crystal  symmetry  theory  remark  maximum zone-center phonon frequency (no LO-TO splitting) [cm-1]  experiment
Zr3SnO8  No. 1  r²SCAN  without LO-TO splitting  752  -
ZrCuSiAs-type LaZnAsO  -  r2SCANh  without LO-TO splitting  435  -
Sb2TeS2  R3m  r2SCAN+rVV10  without LO-TO splitting  251  -
KNaLaNbO5  P4/nmm  HSE06  without LO-TO splitting  823  -
Li2FeInO4  No. 119  r2SCAN+U  without LO-TO splitting  623  -
NaInW2O8  No. 13  HSE06  without LO-TO splitting  1019  -
Ge3P4  No. 215  r2SCANh  without LO-TO splitting  381  -
SrZrSi2O7  No. 14  r2SCAN+rVV10  without LO-TO splitting  1110  -
Bi3SbTe6  No. 11  r2SCAN+rVV10  without LO-TO splitting  164  -
Sr3Ga2O6  No. 139  HSE06  without LO-TO splitting  659  -
In2S3  No. 167  HSEsol  without LO-TO splitting  353  In2S3 (beta, I41/amd): highest zone-centre phonon = 368 cm⁻¹ (300 K, Raman)
orthorhombic YAlO3  -  PBE0  without LO-TO splitting  739  -
NaSrVF6  No. 19  r2SCAN+U  without LO-TO splitting  568  -
beta-VO(SO4)  -  r2SCAN+U  without LO-TO splitting  1216  -
Tl2Te3O7  No. 2  r²SCAN  without LO-TO splitting  765  -
BaZnO2  P3121  r²SCAN  without LO-TO splitting  628  -
Cu2CdSiS4  No. 121  r2SCANh  without LO-TO splitting  517  -
Ruddlesden–Popper Sr3Ti2O7  No. 139  r²SCAN  without LO-TO splitting  689  -
Hg2GeSe4  I-4  r2SCANh  without LO-TO splitting  283  -
RbK2Ho(PO4)2  No. 164  r²SCAN  without LO-TO splitting  1181  -
CaBeSn2P4  No. 82  B3LYP  without LO-TO splitting  448  -
Na2Ca3I8  No. 12  HSE06  without LO-TO splitting  203  -
monoclinic BaSi2O5  -  r2SCAN0  without LO-TO splitting  1219  -
CdF2  No. 136  r2SCAN0  without LO-TO splitting  477  CdF2 (Fm-3m): highest zone-centre phonon = 315 cm⁻¹ (300 K, Raman scattering)
ZnO  -  r²SCAN  without LO-TO splitting  544  highest zone-centre phonon = 551.7 cm⁻¹ (single crystal, 10 K, inelastic neutron scattering)
SrAl2O4  No. 5  r2SCAN+rVV10  without LO-TO splitting  926  -
Ca3Nb2O8  No. 166  r2SCANh  without LO-TO splitting  918  -
Sc4In2O9  No. 165  r2SCANh  without LO-TO splitting  688  -
AlGeTe3  No. 148  r2SCAN+D4  without LO-TO splitting  295  -
Nd3FeO6  No. 36  r²SCAN  without LO-TO splitting  643  -
MgS2O7  No. 2  HSE06  without LO-TO splitting  1402  -
Cu5O2(AsO4)2  P-1  r2SCAN+U  without LO-TO splitting  836  -